Computed values

Compound & Symmetry & Case & measured & Theory & Remark & Result \\
\hline
InAl$_2$GaAs$_2$Sb$_2$ & Pm, #6 & - & - & r2SCAN & - & calculated band gap 0.40 eV \\
HfPtSi & F-43m & at 7.5 GPa & - & HSE06 & - & calculated min. direct gap 2.778 eV \\
strontium disulfide (SrS$_2$) & C2/c, #15 & - & SrS2 (C2/c): band gap = 2.47 eV (nanostructure, diffuse reflectance) & HSE06 & - & calculated band gap 2.51 eV \\
B20 CoSi & P213 & +1.5% uniaxial strain along [111] & unstrained CoSi (B20 cubic, P213): highest zone-centre phonon = 423.4 cm⁻¹ (single crystal, 40 K, inelastic neutron scattering) & vdW-DF2 & without LO-TO splitting & highest-frequency Γ mode without LO–TO splitting 389 cm⁻¹ \\